DFT (r2SCAN) predicts that the (11-20) surface of RuTlTeO6 [P312] (7.9 Å film) has a DOS near E$_{F}$ (about ±0.2 eV) of 0.144 states/eV per atom, an electron spin polarization in an energy window around E$_{F}$ of -87.77 % and a maximum atom-resolved spin moment of 1.733 μ_B.
PBEsol+SOC predicts that Gd substituting for Cd in rock-salt CdS [Fm-3m] (1 in 16) has a calculated electronic gap between occupied and empty levels of 0.000 eV.
r²SCAN+SOC gives the neutral S vacancy (V$_\text{S}$) (site 7 of 10) in TaMo$_{4}$S$_{10}$ [Cm] (periodic cell with 30 atoms) a DOS near E$_{F}$ (about ±0.4 eV) of 0.181 states/eV per atom.
r²SCAN+rVV10 predicts that the (1 0 0) face of Ni$_{2}$CuAl [I4/mmm] (5.6 Å thick film) has a specific surface energy of 2.47 J/m².
DFT-PBEsol gives the (100) surface of BeAg2SnSe4 [I-4] (5.9 Å film) a valence band maximum below the vacuum level of 5.34 eV.
PBE0 predicts that W on the Zn site (W$_\text{Zn}$) in cubic zinc peroxide (1 of 8 replaced) has a calculated widest DOS gap near the Fermi level E$_{F}$ of 3.256 eV and a calculated electronic gap between occupied and empty levels of 3.256 eV. Measurements on ZnO2 (Pa-3) find a band gap of 4.6 eV (nanostructure, optical absorption).
DFT-PBEsol predicts that Ba$_{4}$Sn$_{3}$SiGe$_{4}$ [P1] has a DOS near E$_{F}$ (about ±0.4 eV) of 0.219 states/eV per atom and a mixing energy relative to BaSiGe and BaSnGe in the P2/c structure of 9.578 meV atom⁻¹.
r²SCAN+D3(BJ) predicts that a 2D sheet of Hf$_{3}$TaSe$_{4}$Te$_{4}$ [Cm] (1-layer-thick film) has a heat of formation of -1.00 eV atom⁻¹.
DFT-PBEsol predicts that the (11$\bar{2}$0) face of Cs$_{2}$SiH$_{6}$ [P$\bar{3}$m1] (8.6 Å thick film) has a calculated smallest direct gap of 1.677 eV.
DFT (LDA) predicts that a neutral Mg antisite on the Zr site (Mg$_\text{Zr}$) (next to 1 Mg, 12 Ni and 3 Zr) in MgZr$_{3}$Ni$_{8}$ [Cm] (periodic cell with 36 atoms) has a DOS near E$_{F}$ (about ±0.4 eV) of 0.834 states/eV per atom.
hybrid DFT (HSE06) predicts that the (0 0 1) face of trirutile WV$_{2}$O$_{6}$ (17.2 Å thick film) (remark: doubtful: the cells may differ in a second way, such as a distortion that only some of them made, so their differences needn't come from the stated change) has an electron affinity of 3.66 eV.
DFT-PBEsol predicts that ZnPb$_{3}$S$_{4}$ [Pm$\bar{3}$m] has a cell volume per atom of 23.5 A^3/atom.
DFT-PBEsol predicts that the (10-10) surface of Zn6S5Se [P31m] (17.2 Å film) has a valence band maximum below the vacuum level of 5.96 eV.
DFT-PBEsol predicts that NiAg$_{2}$Cu$_{4}$ [Cm] has a cell volume per atom of 12.7 A^3/atom.
DFT (LDA) gives InAlPSb [P2$_{1}$/m] a DOS near E$_{F}$ (about ±0.2 eV) of 0.346 states/eV per atom.
hybrid DFT (HSE06) gives S substituting for O (site 3 of 4) in γ-Y2Si2O7 [P21/c] (3.57% S) a calculated widest DOS gap near the Fermi level E$_{F}$ of 6.075 eV and a calculated electronic gap between occupied and empty levels of 6.075 eV.
Stillinger-Weber (force field) predicts that Hg$_{3}$S$_{2}$Se [P3m1] has an elastic constant C$_{44}$ of 20.00 GPa, a ν$_{VRH}$ of 0.341, a polycrystalline longitudinal sound velocity of 3.410 km s⁻¹, a transverse elastic wave velocity in the polycrystal of 1.675 km s⁻¹ and a Debye temperature derived from elastic moduli of 188.9 K.
DFT (r2SCAN) gives Hg substituting for B (site 1 of 5) in MgB7 [Imma] (1 in 28) a calculated widest DOS gap near the Fermi level E$_{F}$ of 0.820 eV and a calculated electronic gap between occupied and empty levels of 0.000 eV. Measurements on undoped MgB7 (Imma) find a band gap of 1.9 eV (single crystal, UV-vis spectroscopy).
hybrid DFT (HSE06) gives In$_{6}$Al$_{5}$GeP$_{10}$Sb$_{2}$ [P3m1] (middle one of the dopant pairs) (remark: doubtful: it includes the strain energy of another functional's geometry) an energy of the pair relative to the two isolated defects of 0.062 eV.
DFT-PBEsol gives TaNbV10 [C2/m] a polycrystalline longitudinal sound velocity of 5.579 km s⁻¹, a transverse elastic wave velocity in the polycrystal of 2.209 km s⁻¹ and a Debye temperature derived from elastic moduli of 310.9 K.
DFT (r2SCAN) gives a neutral Au antisite on the Zn site (Au$_\text{Zn}$) in Mg$_{2}$Sc$_{2}$Au$_{3}$Zn [P$\bar{4}$m2] (periodic cell with 32 atoms) a DOS near E$_{F}$ (about ±0.4 eV) of 0.471 states/eV per atom.
DFT (r2SCAN) gives the (1 0 0) face of K$_{2}$NaNbO$_{4}$ [I$\bar{4}$] (11.4 Å thick film) an electron affinity of 1.26 eV.
HSE12s predicts that VMoPt$_{12}$Pd$_{2}$ [I4/mmm] has a cell volume per atom of 14.8 A^3/atom.
RS-DDH predicts that a neutral Ti antisite on the Th site (Ti$_\text{Th}$) in ThZrTiO$_{6}$ [Cm] (periodic cell with 36 atoms) has a calculated widest DOS gap near the Fermi level E$_{F}$ of 5.420 eV and a calculated electronic gap between occupied and empty levels of 5.420 eV.
HISS predicts that a neutral N vacancy in ScHfN2 [P63/mmc] (32-atom cell) has a DOS near E$_{F}$ (about ±0.4 eV) of 0.232 states/eV per atom.
DFT-PBEsol gives TiAg$_{2}$Al [Fm$\bar{3}$m] a cell volume per atom of 16.1 A^3/atom.
HISS gives the (0 1 0) face of Ti$_{5}$NbIr$_{6}$ [Immm] (10.5 Å thick film) a DOS near E$_{F}$ (about ±0.2 eV) of 0.387 states/eV per atom.
hybrid DFT (HSE06) predicts that a neutral Ti antisite on the In site (Ti$_\text{In}$) in ZrTiPdIn [P4mm] (periodic cell with 32 atoms) has a DOS near E$_{F}$ (about ±0.4 eV) of 0.806 states/eV per atom.
r²SCAN+rVV10+SOC gives TaTi$_{4}$WRu$_{6}$ [Imm2] a DOS near E$_{F}$ (about ±0.4 eV) of 0.759 states/eV per atom.
PET-MAD-S 1.6 (machine-learned potential) gives Ba$_{4}$Ga [I4/m] a lowest ω$_{opt}$(Γ) (< 0 if imaginary) of 42.17 cm⁻¹.
DFT (r2SCAN) gives the (1 0 1) face of Zr$_{4}$GaSi [P4/mcc] (6.2 Å thick film) a specific surface energy of 1.94 J/m².
DFT (r2SCAN) predicts that La$_{8}$CuSn$_{2}$ [P$\bar{1}$] has a B$_{0}$ of 35 GPa.